In experiments on O5Sr2W (Pna21), the band gap is 4.0 eV (powder, UV-vis diffuse reflectance). DD-PBE0 predicts that monoclinic O5Sr2W (C2) has a calculated band gap of 6.32 eV.
PET-MAD-S 1.6 (machine-learned potential) predicts that tetragonal Pd4Pt5Rh (P4/mmm) (remark: without LO-TO splitting) has a highest phonon wavenumber at q = 0 (without LO–TO splitting) of 209 cm⁻¹.
r2SCAN meta-GGA predicts that the (10-10) surface of Cs2PtF6 (P-3m1) (10.7 Å film) has an electron affinity of 2.68 eV.
HSE06 hybrid DFT gives a Br(S) center in WC-type HfS (P-6m2) (1-in-18 replacement) (remark: doubtful: it includes the strain energy of another functional's geometry) a substitution energy of 3.44 eV.
r2SCAN meta-GGA predicts that hexagonal As2Ba3P (P-62m) has an a of 8.653 Å and a cell length c of 6.539 Å.
HISS predicts that the (110) surface of Sc3CoZn2 (P4/mmm) (6.8 Å film) has a total magnetic moment per atom of 0.09 μB/atom.
vdW-DF-cx gives the (110) surface of cubic HgKTeTl (F-43m) (5.7 Å thick) (remark: doubtful: the cells may differ in a second way, such as a distortion that only some of them made, so their differences needn't come from the stated change) an electron affinity of 1.81 eV.
PBEsol+DMFT gives rhombohedral IrRh3Sr2 (R-3m) a largest long-lived d-shell local moment in the paramagnetic state of 0.130 μB, a largest instantaneous d-shell magnetic moment of 1.168 μB and a mass enhancement factor of 1.175.
HSE06 hybrid DFT gives a Ge(Ga) center in hexagonal AlGaPt2Zr2 (P-6m2) (1-in-6 replacement) a substitution energy of 0.02 eV.
HSE06 hybrid DFT gives a (11-20) film of AuGeLa (around 9 Å in thickness, indices relative to the ordered structure's axes) a mean density of states in a window of roughly ±0.2 eV centred on EF of 0.465 states/eV per atom.
PBEsol+DMFT predicts that a V(P)^{0} center in monoclinic Cu2F2H3KO8P2 (C2/m) (36 atoms/cell) has a largest long-lived d-shell local moment in the paramagnetic state of 0.860 μB and a largest instantaneous d-shell magnetic moment of 1.013 μB.
rev-vdW-DF2 gives Sn2SiGeTe6 (P31m) an enthalpy of formation of -0.14 eV per atom.